In experiments on unstrained ZnSe (P63mc), the volume is 22.39 Å³/atom (diffraction). At the PET-MAD-S 1.6 (machine-learned potential) level, hexagonal zinc selenide (+3% biaxial strain in the (0001) plane) shows a volume of 23.8 Å3/atom.
According to PBE+D3(BJ), NbW3S8 (P-6m2) has a volume of 17.7 Å3/atom.